[r2SCAN meta-GGA] Hf2ZrB6 in P6/mmm, (10-13)-oriented surface: E_vac − E_F = 4.2 eV
[r2SCAN+rVV10] Na3Ag3Sb2 in R-3m: mass density = 5.22 g/cc, signed distance to the hull of all other phases (positive above) = 19 meV atom⁻¹, cohesive energy per atom = 2.61 eV per atom
[r2SCAN+rVV10] Sr6HfSe8 in Fm-3m: modulus of elasticity in shear = 28 GPa, Young modulus = 68 GPa
[AFQMC on cohesion (with the RPA's size correction)] Be2PN3 in Cmc21: AFQMC cohesive energy = 5.37 eV per atom, correlation fraction of the cohesive energy (E_coh^corr/E_coh) = 37 %
[r2SCAN meta-GGA] Y5Co5Ga in Cmcm: average volume per atom = 20 Å³/atom [measured: volume = 19.80 Å³/atom (diffraction)]
[r2SCAN meta-GGA] ScGe in Fm-3m: magnetic moment = 0.0 Bohr magnetons per atom
[PBEsol+DMFT at 600 K with a fixed double counting, paramagnetic] Ti4MoCo in P3m1, double counting: fixed, bands: pbesol, kelvin: 600: DMFT gap in the paramagnetic phase = 0.0 eV, correlation-induced mass enhancement calculated with DMFT = 1.29, Sommerfeld coefficient γ per formula unit from DMFT = 29.3 mJ/(mol K²), largest PM-state long-lived site magnetic moment along one axis calculated with DMFT = 0.51 Bohr magnetons, largest DMFT instantaneous on-site magnetic moment (z component) = 1.75 Bohr magnetons
[HSE06 hybrid DFT] RbSrF3 in R3c: calculated E_g = 8.3 eV
[r2SCAN+rVV10] Cs3AlTe3 in P21/c: bulk modulus = 13 GPa
[r2SCAN+U] K3V3O8 in P-3m1: mass density = 3.25 g/cc, signed distance to the hull of all other phases (positive above) = -18 meV atom⁻¹
[DFT (PBEsol)] CrCoIr2 in Pmmn: bulk modulus = 342 GPa
[r2SCAN, at 300 K with vibrations] Sc3Ni8Ag in R3m: V(300 K) from r2SCAN with phonon contributions = 13.32 Å³/atom
[HSE06 hybrid DFT] Ti2SnO6 in P-31m: calculated E_g = 3.5 eV
[derived from the RPA on a second structure type (on r2SCAN's orbitals)] RhPdP in P4/nmm: unsigned energy difference vs. the MgAgAs-type half-Heusler structure (RPA) = 86 meV atom⁻¹
[r2SCAN meta-GGA] hcp Fe in P63/mmc: mass density = 7.62 g/cc, signed distance to the hull of all other phases (positive above) = 168 meV atom⁻¹, cohesive energy per atom = 4.50 eV per atom, DOS at the Fermi level = 1.04 per eV per atom [measured: density = 8.28 g/cm³ (ϵ (hcp), 300 K, high-pressure phase, extrapolated to zero pressure); Fe (Im-3m): cohesive energy = 4.28 eV per atom (0 K)]
[r2SCAN+rVV10] Sc3Bi2Te in C2/m: DOS(E_F)/(mean DOS on the emptier side) = 2.16, average electronic DOS on the emptier side of E_F = 0.18 per eV per atom